Computed values

Calculations on Ge₂CO₆ (C2, No. 5) with HSE06@PBE yield a calculated electronic band gap of 5.69 eV.
With vdW-DF-C09, we obtain for ordered ZnS₀.₂Te₀.₈ (R3m, No. 160) (biaxial ε∥ = +2.4%, (0001) plane) a calculated electronic band gap of 0.73 eV.
With DFT-LDA, we obtain for pyrite-type CdS₂ a calculated electronic band gap of 0.99 eV.
With LAK, we obtain for ordered W₀.₅Mo₀.₅S₂ (R3m, No. 160) a calculated electronic band gap of 0.98 eV. Experimentally, W0.5Mo0.5S2 (R3m) has an optical gap of 1.87 eV (nanostructure, 1 layer, 295 K, reflectance contrast).
Calculations on beta-tin-type InSb (biaxial ε∥ = +0.8%, (001) plane) with r2SCAN meta-GGA yield a calculated electronic band gap of 0.00 eV. In the lab, unstrained InSb (sphalerite, F-43m) shows a band gap of 0.18 eV (at Γ).
With DFT (PBEsol), we obtain for K₃TaNb₂O₉ (P4/mmm, No. 123) a calculated electronic band gap of 1.54 eV.
With HSEsol, we obtain for BVO₄ (I-4, No. 82) a calculated electronic band gap of 4.32 eV.
With B3LYP, we obtain for CuAlW2O8 (C2/c) a calculated electronic band gap of 2.14 eV.